| crystal | symmetry | system | theory | remark | result | experimental value |
|---|---|---|---|---|---|---|
| RhCo7 | Fmmm | - | PET-OMat-S (machine-learned potential) | - | lowest optical phonon at the zone centre (negative if imaginary) 120.3 cm⁻¹ | - |
| Rb2KVF6 | Fm-3m | - | r²SCAN | - | density of states within about 0.2 eV of the Fermi level 0.760 states/eV per atom; spin polarisation near the Fermi level 100 %; largest spin moment on one atom 1.834 μB | - |
| CuAu-ordered GaSb0.5As0.5 | #115 | +1.12% shear deformation between [110] and [001] | GGA-PBEsol | - | theoretical band gap 0.0 eV | unstrained GaSb0.5As0.5 (alloy, F-43m): band gap 0.81 eV |
| Ti2HfCN2 | P3m1 | -4.5% biaxial strain in the (11-20) plane | GGA-PBE | - | density of states within about 0.2 eV of the Fermi level 0.317 states/eV per atom; energy relative to the unstrained cell 81.64 meV/atom; mean in-plane stress, positive in tension -29.36 GPa | - |
| Sb4Se3Te3 | Pm | -2% uniaxial strain along [100] | PBE+D3(BJ) | - | theoretical band gap 0.2 eV | unstrained Sb2Se1.5Te1.5 (alloy): optical gap 0.09 eV (optical properties) |
| SnHfO4 | #65 | (001) biaxial strain, ε = +2% | GGA-PBE | - | longest distance from O to its first shell of neighbours 2.144 Å; strain normal to the (001) plane -1.146 % | - |
| NiCoTiSi6 | #107 | +4.5% [100] uniaxial strain, lateral dimensions fixed | GGA-PBE | - | mean distance to the nearest neighbour 2.382 Å; shortest distance from Co to its first shell of neighbours 2.291 Å; longest distance from Co to its first shell of neighbours 2.390 Å | - |
| ordered AlSb0.75P0.25 | #215 | (001) biaxial strain, ε = -1% | GGA-PBEsol | - | theoretical band gap 0.8 eV | - |
| AgHgSbS3 | Cc | - | DFT-LDA | - | volume 22 Å³/atom | - |
| Mn | #225 | - | GGA-PBEsol | - | elastic constant C44 195.1 GPa; Poisson's ratio (Hill average) 0.303; longitudinal speed of sound in a polycrystal 7.524 km/s; transverse speed of sound in a polycrystal 4.000 km/s; elastic Debye temperature 610.6 K | Mn (I-43m): Debye temperature 418 K; Mn (complex cubic, I-43m): transverse speed of sound 3332 m/s (polycrystal); Mn (α, I-43m): longitudinal speed of sound 5560 m/s (293 K); Mn (α, complex cubic, I-43m): Poisson's ratio 0.24 |
| Mo2ReS3Se3 | - | sheet, -0.75% biaxial strain in its plane | LDA+SOC | doubtful: the average over energy may be far from the value at the Fermi level itself, and can even change the other way | density of states within about 0.2 eV of the Fermi level 0.593 states/eV per atom | - |
| TiZnLi2H8 | #2 | uniaxial strain ∥ [001]: +3% | GGA-PBEsol | - | longest distance from H to its first shell of neighbours 2.302 Å; mean transverse strain -0.323 % | - |
| In2GeSiO7 | #8 | (001) biaxial strain, ε = +1.2% | GGA-PBEsol | - | volume 13 Å³/atom | - |
| ordered Hf0.5Ti0.5O2 | #119 | +2.25% shear deformation between [110] and [001] | HSEsol | doubtful: the cells may differ in a second way, such as a distortion that only some of them made, so their differences needn't come from the stated change | theoretical band gap 4.0 eV | Hf0.5Ti0.5O2 (orthorhombic, Pbcn): optical gap 3.42 eV (film, as deposited, indirect allowed transition, XPS Hf:Ti 0.48:0.52, optical absorption) |
| ordered ZnS0.75Te0.25 | #8 | under an applied pressure of 4 GPa | GLLB-SC | doubtful | hole mass (harmonic mean over directions) 0.374 m_e | - |
| WO3 | Pm-3m | +2% biaxial strain in the (110) plane, other dimensions held | CHGNet 0.3.0 (machine-learned potential) | - | lowest optical phonon at the zone centre (negative if imaginary) -201.9 cm⁻¹ | - |
| Ba2OTe | #166 | (11-20) biaxial strain, ε = +1.5% | GGA-PBE | without LO-TO splitting | top optical phonon 213 cm-1 | - |
| MnRbTe2 | #119 | (001) biaxial strain, ε = +1.5% | GGA-PBEsol | - | lattice constant a 4.384 Å; lattice constant c 13.79 Å; density 4.958 g/cm³; mean distance to the nearest neighbour 2.877 Å; shortest distance from Te to its first shell of neighbours 2.596 Å; longest distance from Te to its first shell of neighbours 2.596 Å | unstrained MnRbTe2 (I-4m2): a = 4.539, c = 15.055 Å (single crystal, single-crystal X-ray diffraction) |
| AuCaAs | #194 | - | GGA-PBEsol | - | lowest optical phonon at the zone centre (negative if imaginary) -34.87 cm⁻¹ | - |
| Cr2Li2CS | #99 | - | PW91 | doubtful: it includes the strain energy of another functional's geometry | energy of formation -0.3 eV/atom | - |
| FeMnSb | #189 | - | PET-OMat-S (machine-learned potential) | - | elastic constant C44 35.29 GPa; Poisson's ratio (Hill average) 0.410; longitudinal speed of sound in a polycrystal 3.902 km/s; transverse speed of sound in a polycrystal 1.524 km/s; elastic Debye temperature 205.1 K | - |
| ordered Sn0.5Ge0.25Si0.25 | #160 | (0001) biaxial strain, ε = +2.4% | PET-OMat-S (machine-learned potential) | - | volume 30 Å³/atom | - |
| CsTlSnF6 | P3m1 | - | DFT-LDA | doubtful: it relaxed to a cell whose proportions differ from the given one's by over 8% | hole mass (harmonic mean over directions) 2.473 m_e | - |
| rhombohedral perovskite NbKO3 | - | - | GGA-PBEsol | - | mean electron mass 0.76 m_e | - |